Computed values

With r2SCAN, we obtain for Nb_Ta in hexagonal TaMoC2 (P-6m2, no. 187) (11.1% Nb) a near-Fermi-level density of states (DOS, window half-width ≈ 0.4 eV) of 0.481 states/eV per atom.

Calculations on N_C (4-fold site) in hexagonal WSiC2 (P6_3mc, no. 186) (1 in 16) with PBE yield a near-Fermi-level density of states (DOS, window half-width ≈ 0.4 eV) of 0.417 states/eV per atom.

Calculations on W_Mo in orthorhombic MoGeSi (Cmcm, no. 63) (25% W) with optB88-vdW yield a near-Fermi-level density of states (DOS, window half-width ≈ 0.4 eV) of 0.194 states/eV per atom.

With r2SCAN, we obtain for neutral Pt_P in cubic BaPtP (P2_13, no. 198) (24-atom cell) a near-Fermi-level density of states (DOS, window half-width ≈ 0.4 eV) of 0.365 states/eV per atom.

With PW91, we obtain for Si_C (site 2 of 3) in monoclinic Zr8C3N5 (Cm, no. 8) (1 in 9) a near-Fermi-level density of states (DOS, window half-width ≈ 0.4 eV) of 0.284 states/eV per atom.

Calculations on neutral Vac_Al (site 1 of 3) in tetragonal zirconium trialuminide (40-atom cell) with LDA yield a near-Fermi-level density of states (DOS, window half-width ≈ 0.4 eV) of 0.329 states/eV per atom.

With r2SCAN, we obtain for Sb substituting for Si in Ge2SiC (P-4m2) (1 in 8) a near-Fermi-level density of states (DOS, window half-width ≈ 0.4 eV) of 0.117 states/eV per atom.

With r2SCAN, we obtain for body-centered tetragonal indium metal a near-Fermi-level density of states (DOS, window half-width ≈ 0.4 eV) of 0.402 states/eV per atom, a direction-averaged Drude plasma frequency of 11.24 eV, a free-carrier plasma energy in the ab plane of 11.49 eV, an intraband plasma energy for polarisation parallel to the c axis of 10.73 eV, an orientation-averaged ρλ product of 6.617 10⁻¹⁶ Ω m² and a ρλ figure of merit for basal-plane transport of 6.346 10⁻¹⁶ Ω m². In experiments on it, the plasma energy is 10.9 eV (unrestricted Drude plus two-Lorentz fit).

With optB86b-vdW, we obtain for trigonal Ta3NbS7Se (P3m1, no. 156) (remark: doubtful) a near-Fermi-level density of states (DOS, window half-width ≈ 0.4 eV) of 0.655 states/eV per atom.

With PBEsol, we obtain for Ge_As in tetragonal Ba2Mn3As2O2 (I-4m2, no. 119) (1 in 8) a near-Fermi-level density of states (DOS, window half-width ≈ 0.4 eV) of 0.363 states/eV per atom, a net magnetic moment of the simulation cell (spin only) of 17.8 μ_B and a maximum local spin moment of 3.484 μ_B.

With r2SCAN, we obtain for Cu_Ni in monoclinic CoPt2NiSi4 (Pm, no. 6) (1 in 4) a near-Fermi-level density of states (DOS, window half-width ≈ 0.4 eV) of 0.251 states/eV per atom.

Calculations on Nb5TeSeS2 (Cm) with PBEsol yield a near-Fermi-level density of states (DOS, window half-width ≈ 0.4 eV) of 0.546 states/eV per atom and an enthalpy of mixing ΔH_mix from the C2/m end members Nb5Se2S2 and Nb5Te2S2 of 6.394 meV/atom.

Calculations on Se_N (next to 6 Nb) in trigonal ZrNbN2 (P-3m1, no. 164) (1 in 16) with PBE yield a near-Fermi-level density of states (DOS, window half-width ≈ 0.4 eV) of 0.330 states/eV per atom.

Calculations on hexagonal CaHgGeSb2 (P-6m2, no. 187) with PBEsol yield a near-Fermi-level density of states (DOS, window half-width ≈ 0.4 eV) of 0.519 states/eV per atom.

With PBEsol, we obtain for rhombohedral Li2Ag4SnGe (R-3m, no. 166) a near-Fermi-level density of states (DOS, window half-width ≈ 0.4 eV) of 0.250 states/eV per atom.

With PBEsol, we obtain for neutral Vac_Mn in tetragonal La2MnFeSi2 (P-4m2, no. 115) (24-atom cell) a near-Fermi-level density of states (DOS, window half-width ≈ 0.4 eV) of 0.923 states/eV per atom, a near-EF spin polarization of -25.92 %, a net magnetic moment of the simulation cell (spin only) of 6.557 μ_B and a maximum local spin moment of 2.620 μ_B.

With PBEsol, we obtain for Fe3WCo2Ni2 (Cmm2) a near-Fermi-level density of states (DOS, window half-width ≈ 0.4 eV) of 1.030 states/eV per atom, a near-EF spin polarization of -4.95 %, a maximum local spin moment of 2.245 μ_B and an enthalpy of mixing ΔH_mix from the Pmmm end members W2CoNi and Fe2CoNi of -12.57 meV/atom.

With RPBE, we obtain for orthorhombic titanium monosilicide (TiSi) (Pnma, no. 62) (under +2.4% of biaxial strain in the (100) plane) a near-Fermi-level density of states (DOS, window half-width ≈ 0.4 eV) of 0.444 states/eV per atom.

Calculations on Si substituting for Ga in Ta3Ga2 (P4/mbm) (25% Si) with r2SCAN yield a near-Fermi-level density of states (DOS, window half-width ≈ 0.4 eV) of 0.294 states/eV per atom.

With PBEsol, we obtain for orthorhombic Na2PtAs2 (Cmcm, no. 63) a near-Fermi-level density of states (DOS, window half-width ≈ 0.4 eV) of 0.222 states/eV per atom.

With LDA, we obtain for Heusler TiRu2Al (Fm-3m, no. 225) (remark: doubtful) a near-Fermi-level density of states (DOS, window half-width ≈ 0.4 eV) of 0.713 states/eV per atom.

Calculations on monoclinic Ni2GeSi (P2_1/m, no. 11) with r2SCAN+rVV10 yield a near-Fermi-level density of states (DOS, window half-width ≈ 0.4 eV) of 0.293 states/eV per atom.

Calculations on Se substituting for P in BaZn2P2 (I4/mmm) (1 in 10) with optB88-vdW yield a near-Fermi-level density of states (DOS, window half-width ≈ 0.4 eV) of 0.140 states/eV per atom.

Calculations on neutral Va_Ti (next to 6 N) in trigonal Ti2VCN2 (P3m1, no. 156) (24-atom cell) with PBE yield a near-Fermi-level density of states (DOS, window half-width ≈ 0.4 eV) of 0.348 states/eV per atom.

With r2SCAN+rVV10, we obtain for KWO3 (Pm-3m) a near-Fermi-level density of states (DOS, window half-width ≈ 0.4 eV) of 0.197 states/eV per atom.

Calculations on Ti substituting for Mo (site 1 of 2) in MoN (P63/mmc) (under -0.8% of biaxial strain in the (0001) plane, 1 in 16) with LDA yield a near-Fermi-level density of states (DOS, window half-width ≈ 0.4 eV) of 0.357 states/eV per atom.

Calculations on neutral Vac_Pt (site 2 of 3) in trigonal Pt3TeSe5 (P3m1, no. 156) (36-atom cell) with r2SCAN+D3(BJ) yield a near-Fermi-level density of states (DOS, window half-width ≈ 0.4 eV) of 0.311 states/eV per atom.

Calculations on Au_Ir in cubic SrIr2 (Fd-3m, no. 227) (1 in 16) with r2SCAN (remark: doubtful) yield a near-Fermi-level density of states (DOS, window half-width ≈ 0.4 eV) of 0.787 states/eV per atom.

With RPBE, we obtain for monoclinic Pt6NiPdSi8 (Cm, no. 8) a near-Fermi-level density of states (DOS, window half-width ≈ 0.4 eV) of 0.254 states/eV per atom.

With LAK, we obtain for a neutral Sc interstitial in Sc3SnC (Pm-3m) (35-atom cell) a near-Fermi-level density of states (DOS, window half-width ≈ 0.4 eV) of 0.511 states/eV per atom.

With PBEsol, we obtain for Au substituting for Pd (site 2 of 3) in PdSe (P42/m) (1 in 16) (remark: doubtful: the average over energy may be far from the value at the Fermi level itself, and can even change the other way) a near-Fermi-level density of states (DOS, window half-width ≈ 0.4 eV) of 0.186 states/eV per atom.

With PBEsol, we obtain for monoclinic Si3Ge (Cc, no. 9) a near-Fermi-level density of states (DOS, window half-width ≈ 0.4 eV) of 0.146 states/eV per atom and a mixing energy relative to Si and Ge in the Ia-3 structure of 15.44 meV/atom.